First-principles data

B3LYP run on GeMg2Se4 [Pnma] finished: volume = 25.1 Å³ per atom
vdW-DF-cx run on RbCoF3 [Pm-3m] finished: spin moment of Co = 2.48 μB; vs expt.: RbCoF3 (phase not stated): ordered moment 3 μB (for Co, 4.2 K)
PET-OMat, harmonic, on a structure that the potential relaxed and DFT didn't run on alpha-potassium lutetium tungstate (remark: without LO-TO splitting) finished: highest zone-center phonon = 890 cm⁻¹
DFT-PBE run on Mo3Sb7 [Im-3m] finished: longitudinal speed of sound = 4.63 km/s, transverse speed of sound = 2.52 km/s, Debye temperature = 296 K; vs expt.: Debye temperature 283 K (polycrystal, calorimetric, relaxation calorimetry)
r2SCAN+rVV10 run on kosmochlor (CrNaO6Si2) finished: magnetic moment = 0.30 μB per atom
r2SCAN+D3 run on indium(I) iodide [Cmcm] finished: lattice constant a = 4.845 Å, lattice constant b = 12.699 Å, lattice constant c = 4.732 Å; vs expt.: a = 4.75, b = 12.76, c = 4.91 Å (diffraction, on the paper's own axes)
SCAN run on N3PZn2 [Cmc21] finished: formation energy = -0.54 eV per atom
LC-ωPBE run on KS8Sb5 [Pc], lattice parameters and atomic positions from r2SCAN+rVV10 finished: theoretical band gap = 6.54 eV; vs expt.: optical gap 1.82 eV (crystalline)
vdW-DF2 run on D019 lanthanum trialuminide finished: volume = 23.7 Å³ per atom
BEEF-vdW run on epsilon-Cu3Sn [Cmcm] finished: lattice constant a = 5.610 Å, lattice constant b = 49.122 Å, lattice constant c = 4.363 Å; vs expt.: a = 5.52, b = 47.79, c = 4.333 Å (293 K, diffraction, on the paper's own axes)
optB86b-vdW run on CaMg2 [P63/mmc] finished: volume = 27.7 Å³ per atom; vs expt.: volume 28.62 Å³/atom (diffraction)
DFT (LDA) run on niobium pentabromide [P-1] finished: volume = 27.9 Å³ per atom; vs expt.: volume 30.28 Å³/atom (215 K, diffraction)
HSE06+D3 run on barium manganese fluoride [Cmc21] finished: theoretical band gap = 5.24 eV
PBE0 run on ClInS4Sb2 [C2/m], lattice parameters and atomic positions from r2SCAN+rVV10 finished: theoretical least direct gap = 2.86 eV; vs expt.: band gap 1.8 eV (UV-vis diffuse reflectance)
PBE+D3 run on CaCu5-type lanthanum pentanickel [P6/mmm] finished: lattice constant a = 4.936 Å, lattice constant c = 3.942 Å; vs expt.: a = 5.017, c = 3.986 Å (polycrystal)
r2SCANh run on L10 iron platinum finished: magnetic moment = 1.82 μB per atom; vs expt.: net moment 1.7 μB/atom